First-principles data

crystal, symmetry, system, theory, remark, mean atomic volume [Å3/atom], experiment
ordered Sc₂Hf₀.₅Zr₀.₅In, I4/mmm, -, DFT (PBEsol), -, 22.1, -
AuBaGe₂Si, I4mm, -, DFT-LDA, -, 20.8, -
MgSiO3 post-perovskite, Cmcm, -, DFT (PBEsol), -, 8.2, MgSiO3 (Pbca): volume = 10.42 Å³/atom (diffraction)
ScAgAl, P-6m2, -, HSE06 hybrid DFT, -, 19.0, -
CrMn₃Mo₂, R-3m, -, DFT (PBEsol), -, 12.1, -
ordered AlAs₀.₅Sb₀.₅, R3m, [0001] axis strained uniaxially by +1%, MACE-MPA-0 (machine-learned potential), -, 26.5, -
Pd₃PtSc₂, R-3m, -, DFT (PBEsol), -, 16.8, -
Ni6SiGa, P4/mmm, -, r2SCAN meta-GGA, -, 10.7, -
FeSi-type AlPt, -, (111) in-plane biaxial strain of -1.6%, r2SCAN meta-GGA, -, 14.3, -
Mg3Ga, Pm-3m, -, PET-OMAD-S (machine-learned potential), -, 20.0, -
Al₂N₃Sc, I-4m2, [001] axis strained uniaxially by +1%, SevenNet-0 (machine-learned potential), -, 11.9, -
InS₄Sb, P2/m, [010] axis strained uniaxially by -1.5%, optPBE-vdW, -, 24.0, -
Nb₂PdZr₂, I4/mmm, -, DFT (PBEsol), -, 18.5, -
LaMoN₃, Pmc2₁, -, WC, doubtful: it relaxed to a cell whose proportions differ from the given one's by over 8%, 12.9, -
Ca2HfZrSbP3, Pm, at 1 GPa, PET-MAD-S 1.6 (machine-learned potential), -, 22.4, -
AlBa₂Co, R3m, -, PET-OMat-S (machine-learned potential), -, 36.6, -
ordered LiMg₀.₅Cd₀.₅P, P-4m2, -, DFT-LDA, -, 17.4, -
rock-salt MgTe, -, (001) in-plane biaxial strain of +1.5%, r2SCAN meta-GGA, -, 26.8, unstrained MgTe (P63mc): volume = 32.42 Å³/atom (diffraction)
HfReS₈Sn₂, C2/m, -, DFT-LDA, -, 21.6, -
Zn2TiSnO6, R3, -, N12, -, 10.6, -
In₂Ir₂Sr, I4/mmm, -, BEEF-vdW, -, 23.4, -
Sn2Si3, R3m, -, HSE06 hybrid DFT, -, 25.6, -
Cd2SiGePAs3, P1, -, r2SCAN+D3(BJ)-ATM, -, 23.6, -
Ni₄Sb₄Ti₂Zr, I-42m, -, HSE06 hybrid DFT, -, 18.7, -
Ag₂FrRbTe₂, P-3m1, -, AM05, -, 36.2, -
wurtzite-stannite CdCu₂Se₄Si, -, [010] axis strained uniaxially by +3%, DFT (PBEsol), -, 22.2, -
Al₂OSe₃Tl₂, P3m1, -, DFT (PBEsol), -, 20.1, -
Au, Fm-3m, [111] axis strained uniaxially by +1.5%, r2SCAN+D4, "doubtful: the k-mesh, or the interpolation on it, may be too coarse", 17.4, "unstrained Au (Fm-3m): volume = 16.88 Å³/atom (293 K, diffraction)"
Nb₂Pd₃Pt₃, C222, -, HISS, -, 15.2, -
KLiCu2Br4, I222, -1% uniaxial strain along [010], r2SCAN meta-GGA, -, 27.7, -
Pb₃Se₂Te₃Zn₂, Cm, -, DFT (PBEsol), -, 31.0, -
BSb, P6₃mc, -, r2SCAN+D3(BJ), -, 17.8, -